First-principles data

antiperovskite Sc3SnC by PBE → min. optical phonon freq. at Γ (imag. as negative) 142.2 cm^-1
PdSeS (P2_1/c, No. 14), +1% uniaxial strain along [001] by r2SCAN+rVV10 → calculated VBM–CBM gap 0.25 eV; vs measured: unstrained PdSeS (PdS2 type): band gap 0.65 eV
MgBi2TiO6 (R-3, No. 148), +1% biaxial strain in the (0001) plane by PBEsol → E(ε) − E(0) 1.846 meV/atom, mean in-plane stress σ_∥ (positive = tensile) 2.623 GPa
MgZnCl4 (P-4m2) by LDA → VRH shear modulus G 7.00 GPa, Hill-averaged Young's modulus 19.63 GPa, c11 63.99 GPa, c12 16.64 GPa, c13 30.10 GPa
Li2PtOsO6 (R-3) by revTPSS → calculated VBM–CBM gap 0.00 eV
CrTiCN (Cm, No. 8), +2.4% biaxial strain in the (001) plane by HSE06 → net spin moment 0.00 μ_B/atom
NaSb (P4/mmm, No. 123), on the lattice of NaBi by PBEsol → ⟨d_NN⟩ 3.399 Å, mean bond length between the Sb site and its 12 nearest neighbours 3.400 Å
InScO3 (R32, No. 155), on the lattice of InGaO3 by LDA → calculated E_g (direct) 3.196 eV
NiPt2 (Fm-3m) by PBEsol → theoretical density 16.29 g/cm³, ⟨d_NN⟩ 2.458 Å, length of lattice vector a 5.678 Å, mean bond length between the Pt site and its 4 nearest neighbours 2.458 Å
vanadium(IV) sulfide, ultrathin sheet by PBE → VBM depth below vacuum 5.86 eV
Ag2BiO3 (Pc, No. 7) by r2SCAN → length of lattice vector a 6.043 Å, unit cell dimension b 6.299 Å, unit-cell edge length c 11.34 Å, theoretical density 8.598 g/cm³, ⟨d_NN⟩ 2.149 Å, lattice angle β of the conventional cell 122.2 °; vs measured: a = 5.955, b = 6.31 Å (diffraction, on the paper's own axes)
HfZrS3Se (P3m1, No. 156) by rev-vdW-DF2 → average volume per atom 22.9 A^3/atom
CsW3O9 (P6/mmm, No. 191), at 7.5 GPa by PBEsol → DOS near E_F (about ±0.4 eV) 0.115 states/eV per atom
GeSn2N4 (P2_1/m, No. 11) by PBEsol (remark: without LO-TO splitting) → highest phonon wavenumber at q = 0 (without LO–TO splitting) 832 cm^-1
rock-salt ScS (Fm-3m) by MACE-MPA-0 (machine-learned potential) → average volume per atom 17.6 A^3/atom; vs measured: volume 17.23 Å³/atom (diffraction)
calcite-type scandium orthoborate by r2SCAN → calculated E_g (direct) 4.737 eV
high quartz (silicon(IV) oxide), -1% biaxial strain in the (10-10) plane by r2SCAN → unit-cell edge length c 5.489 Å, theoretical density 2.457 g/cm³, ⟨d_NN⟩ 1.605 Å, min. O–1NN distance 1.603 Å, longest center-to-vertex distance in the O coordination polyhedron 1.606 Å, out-of-plane strain ε_⊥ for the (10-10) orientation 1.031 %; vs measured: unstrained SiO2 (β-quartz, P6222): a = 4.999, c = 5.459 Å, density 2.53 g/cm³
gallium monosulfide, ultrathin sheet by PBEsol → electron affinity 3.76 eV
GeSi2O6 (C2, No. 5) by PBE+SOC → calculated VBM–CBM gap 4.56 eV
Sn3SO6 (Cmcm, No. 63), at 2 GPa by LDA (remark: doubtful) → electron effective mass 0.63 m₀
In2ScLaO6 (P-6m2, No. 187) by MACE-MPA-0 (machine-learned potential) → bulk modulus B 122 GPa
Mo4STe7 (Pm, No. 6) by PBE0@PBE → calculated E_g (direct) 1.851 eV
KCuCrN2 (P-4m2, No. 115) by PBE → net spin moment 0.40 μ_B/atom
Hf2WMo3N6 (P3m1, No. 156), at 4.5 GPa by r2SCAN → length of lattice vector a 2.910 Å, unit-cell edge length c 17.12 Å, theoretical density 12.07 g/cm³, ⟨d_NN⟩ 2.195 Å, min. W–1NN distance 2.183 Å, longest center-to-vertex distance in the W coordination polyhedron 2.195 Å
Mo2SSe2Te (P21/m), +2.4% biaxial strain in the (001) plane, other dimensions held by vdW-DF-cx → electron effective mass 0.71 m₀
VCl3 (R-3), +1.5% biaxial strain in the (0001) plane by rVV10 (remark: not the ground state) → net spin moment 0.00 μ_B/atom
NbTi3Si2Ge2 (Pmmm, No. 47) by PBEsol → calculated VBM–CBM gap 0.00 eV
GaInN2 (P3m1, No. 156) by SevenNet-0+D3(BJ) (machine-learned potential) → average volume per atom 13.6 A^3/atom
NiCu7 (Fm-3m, No. 225) by EAM (force field) → bulk modulus B 143 GPa
ilmenite-type zinc tin trioxide (R-3, No. 148), +3% biaxial strain in the (0001) plane by LDA → calculated VBM–CBM gap 0.97 eV; vs measured: unstrained ZnSnO3 (R-3): band gap 3.7 eV (powder, optical absorption)
Nb3SnSe2S6, ultrathin sheet, +3% biaxial strain in its plane by PBEsol → E(ε) − E(0) 13.98 meV/atom, avg. in-plane σ_2D (tension > 0) 2.122 N/m
MgCdZn6O8 (Cm, No. 8), +0.5% biaxial strain in the (001) plane by PBEsol → length of lattice vector a 10.59 Å, unit cell dimension b 6.587 Å, unit-cell edge length c 7.730 Å, theoretical density 5.535 g/cm³, ⟨d_NN⟩ 1.980 Å, min. Cd–1NN distance 2.144 Å